Simulation summary

Formula; Symmetry; System; Theory; Remark; Result; experimental value
Ti2CdN; P63/mmc; -; r2SCAN; -; "D_calc 6.47 g/cm3; energy relative to competing phases -18 meV atom⁻¹; atomisation energy per atom 4.91 eV atom⁻¹; D(EF) 0.48 per eV per atom"; -
hexagonal MoScC2; No. 194; -; r2SCAN; -; "Allen-Dynes logarithmic average frequency ωln calculated with the r2SCAN functional 21.9 meV; λL (clean limit, r2SCAN) 86 nm; ξ0 (clean limit, r2SCAN) 2 nm; superconducting gap variation over the Fermi surface (r2SCAN) 24 %; electron–phonon coupling constant times mean square phonon energy in r2SCAN 3081 meV²; clean-limit depairing current density 869 MA/cm²"; -
PdAs2Te2; R-3m; -; rev-vdW-DF2; -; "D_calc 7.21 g/cm3; energy relative to competing phases 32 meV atom⁻¹; D(EF) 0.42 per eV per atom"; -
tetragonal Zn4PtNi3; No. 123; -; phonons alone in r2SCAN, at 300 K; -; electron λ_mfp (300 K, r2SCAN) 28.0 nm; -
TiVFe4Si2; P4/mmm; double counting: fixed, bands: r2scan, kelvin: 600; r2SCAN+DMFT at 600 K with a fixed double counting; -; relative change in resistivity for a tenfold reduction in the assumed scattering rate 65 %; -
BaPbLa2Ga2O8; P21; -; r2SCAN; -; Young's modulus E 118 GPa; -
trigonal Si2OS3; No. 162; -; r2SCAN+rVV10; -; "elastic shear modulus 13 GPa; Young's modulus E 33 GPa"; -
orthorhombic Ga2InN3; No. 44; temperature: 300; Boltzmann equation in PET-MAD, on a structure that the potential relaxed and DFT didn't; -; "coherence fraction κC/κL at 300 K (MLIP, BTE) 0.10 %; τ_4ph⁻¹/τ_tot⁻¹ for heat-carrying phonons at T = 300 K (machine-learned potential, Boltzmann equation) 4.9 %; phonon mean-free-path at a normalised accumulated thermal conductivity of 0.5 at 300 K (Peierls–Boltzmann equation, ML interatomic potential) 200.4 nm; phonon thermal conductivity along a at 300 K from the BTE with MLIP force constants 95.09 W/(m·K); MLIP-based phonon thermal conductivity in the b direction at 300 K from Boltzmann transport theory 65.17 W/(m·K); c-axis lattice thermal conductivity at 300 K from the Boltzmann transport equation with a machine-learned potential 71.14 W/(m·K)"; -
rhombohedral PrCsS2; No. 166; -; r2SCAN+rVV10; -; "elastic shear modulus 25 GPa; Young's modulus E 63 GPa"; -
triclinic C29H4; No. 2; -; r2SCAN; -; formation energy 0.0 eV atom⁻¹; -
tetragonal MoO5S; No. 85; -; HSE06; -; calculated minimum direct energy gap 1.79 eV; -
tetragonal Ir2OsTi; No. 123; (110) surface plane; r2SCAN; -; surface energy σ 2.9 J m⁻²; -
majindeite (Mo3Mg2O8); -; temperature: 300; Boltzmann equation in PET-MAD, on a structure that the potential relaxed and DFT didn't; -; "orientationally averaged κph at T = 300 K from the BTE with MLIP force constants 16.59 W/(m·K); MLIP-BTE lattice thermal conductivity κL in the best-conducting direction at 300 K 19.99 W/(m·K); smallest eigenvalue of κ_lat (ML potential, phonon BTE, T = 300 K) 9.80 W/(m·K); lattice thermal conductivity anisotropy ratio κ_max/κ_min at 300 K (BTE, machine-learned potential) 2.04; average lattice thermal conductivity without isotope scattering at 300 K from the Boltzmann transport equation with a machine-learned interatomic potential 17.37 W/(m·K); average phonon linewidth-to-frequency ratio at 300 K from the Boltzmann transport equation with a machine-learned interatomic potential 1.00 %"; -
hexagonal MoTaAs2; No. 187; (20-23) surface plane; r2SCAN; -; surface energy σ 1.7 J m⁻²; -
monoclinic VO5S; No. 5; temperature: 300; Boltzmann equation in r2SCAN+U; without scattering by spins; "average lattice thermal conductivity at 300 K from the Boltzmann transport equation with r2SCAN+U 6.65 W/(m·K); lowest directional κL at 300 K (r²SCAN+U) 2.71 W/(m·K); ratio of the largest to the smallest principal lattice thermal conductivity at 300 K in r2SCAN with a Hubbard U correction 3.4"; -
hexagonal Nb3Al5O12; No. 194; -; r2SCAN+rVV10; -; V/N 10 Å³ per atom; -
monoclinic SnCaNaBrCl4; No. 14; -; HSE06; -; calculated band gap Eg 4.1 eV; -
YScTe2Se2; P-1; temperature: 600, bands: hse06, carriers: electrons, doping: 19; phonons at Γ and the response to a field (r2SCAN); -; ε_static as supplied to AMSET 31.6; -
orthorhombic GaNi2O4; No. 51; (100) surface plane; r2SCAN; -; ionization energy 5.8 eV; -
cubic Sn2Sr6NF; No. 225; -; r2SCAN; -; V/N 28 Å³ per atom; -
V2MoO6; P42/mnm; -; r2SCAN; -; "D_calc 5.26 g/cm3; energy relative to competing phases 18 meV atom⁻¹; atomisation energy per atom 6.01 eV atom⁻¹"; -
hexagonal SiC; No. 184; -; r2SCAN; without LO-TO splitting; ω_max(Γ) 1015 cm^-1; SiC (3-layer polytype, F-43m): highest zone-centre phonon = 795 cm⁻¹ (Raman)
La4Ti3O12; R-3; -; r2SCAN, quasi-harmonic to first order; -; "αV/3 at 300 K (r2SCAN) 10.5 ×10⁻⁶ K⁻¹; mean linear CTE (300–1000 K, r2SCAN) 11.6 ×10⁻⁶ K⁻¹; Grüneisen γ (300 K, r²SCAN) 1.86; r2SCAN thermal pressure coefficient at 300 K 4.98 MPa/K"; -
brannerite-type V2MgO6; No. 12; -; r2SCAN+U; -; bulk modulus K 60 GPa; -